DFT results

InTe (P6₃/mmc), 2D sheet, 3-layer; TPSS; electron affinity χ 4.17 eV
ZnCa₃O₄ (P-43m); DFT-PBE (remark: doubtful); average volume per atom 16.4 A^3/atom
Sn₂Mo (P6₂22), (0001) slab, slab thickness = 12.3 Å; HSEsol; calculated energy band gap 0.00 eV
GaAlGeO5 (Pc), Sn substituting for Ga (6-fold site), 1 in 4; DFT-PBE; a 5.939 Å; unit-cell edge length b 8.242 Å; unit-cell edge length c 10.28 Å; average distance from the impurity site to the 6 nearest atoms 2.183 Å; volume change per atom 4.415 %
Ni₂HfSi₂ (I4/mmm); DFT-PBEsol; density of states within about 0.2 eV of the Fermi energy 0.532 states/eV per atom
ordered In₀.₅Ga₀.₅As₀.₅Sb₀.₅ (R3m), (11-20) slab, slab thickness = 8.5 Å; WC; electron affinity χ 3.81 eV
YNaF₄ (R-3m); DFT-PBE; formation energy -3.66 eV per atom [experiment: YNaF4 (alloy, P-6): formation enthalpy = -2311 kJ/mol (298 K, oxide melt solution calorimetry)]
In3ScAl2N6 (P31m); HSE06+D3(BJ); calculated widest gap in the density of states around EF 2.416 eV; calculated HOMO-LUMO energy gap ΔEHL 2.416 eV
GeBiSbTe₄ (C2/m), 2D sheet, 1 layer thick; optB86b-vdW (remark: doubtful: it includes the strain energy of another functional's geometry); formation energy -0.10 eV per atom
GeSe, Al_Ge defect in a sheet, doped with 25% aluminum; LDA (VWN); calculated HOMO-LUMO energy gap ΔEHL 0.000 eV
zinc-blende InSb (F-43m), (1 1 0) slab, slab thickness = 11.7 Å; DFT-r2SCAN; ionisation energy 4.74 eV [experiment: ionisation energy = 4.84 eV (single crystal, (110) face, 1x1 surface)]
Si2CGe (Pm); DFT-PBEsol; a 6.213 Å; unit-cell edge length b 3.404 Å; unit-cell edge length c 8.438 Å
WN (P6₃mc), (10-10) slab, slab thickness = 7.6 Å; PET-OMat-S (machine-learned potential); surface energy per unit area 1.23 J/m2
zinc-blende BP (F-43m), (1 1 0) slab, slab thickness = 4.8 Å; DFT-HSE06 (remark: doubtful: the step to a band edge, which was taken from another method's bands, may not hold here); ionisation energy 6.22 eV
InGaSb2 (P3m1); DFT-PBEsol; lowest zone-centre optic mode frequency (negative when imaginary) 30.56 cm^-1
rock-salt InN (Fm-3m); DFT-PBEsol; a 4.650 Å; D_calc 8.511 g/cc; average distance from each atom to its closest neighbor 2.325 Å; average distance d_avg from In to the 6 nearest atoms 2.325 Å [experiment: InN (P63mc): density = 6.81 g/cm³ (298 K)]
CoInO₃ (P6₃/mmc), Mg_Co defect, 1-in-6 replacement; DFT-PBE; density of states within about 0.4 eV of the Fermi energy 0.556 states/eV per atom; spin polarization near the Fermi level -63.92 %; largest on-site spin moment 1.483 μ_B
ordered Sn₀.₅Ge₀.₅Bi₂Te₄ (Cm); PET-OMat-S+D3(BJ) (machine-learned potential); formation energy -0.21 eV per atom
TaC (F-43m), (110) surface, 5.1 Å film; revPBE (remark: doubtful: it includes the strain energy of another functional's geometry); surface energy per unit area 2.02 J/m2 [experiment: TaC (phase not stated): mean surface energy = 1.29 J/m² (1373 K)]
Al₅Ga (C2/m), (1 0 0) slab, slab thickness = 6.0 Å; PBE+rVV10L (remark: doubtful: it includes the strain energy of another functional's geometry); surface energy per unit area 1.10 J/m2
ordered Bi₂Te₁.₅S₁.₅, 2D sheet; PET-MAD-S 1.6+D3(BJ) (machine-learned potential); ΔE_mix vs. isostructural 2D Bi₂Te₃ and 2D Bi₂S₃ 37.41 meV per atom
CuNi (P-6m2); DFT-PBEsol (remark: doubtful); density of states within about 0.2 eV of the Fermi energy 0.824 states/eV per atom; spin polarization near the Fermi level -22.55 %; largest on-site spin moment 0.179 μ_B
VMnN₂ (R-3m); SevenNet-l3i5 (machine-learned potential); formation energy -0.69 eV per atom
SiO2 (P1), Ga substituting for Si (site 1 of 4), 1 in 8; WC; total magnetization of the cell 1 μ_B; largest on-site spin moment 0.247 μ_B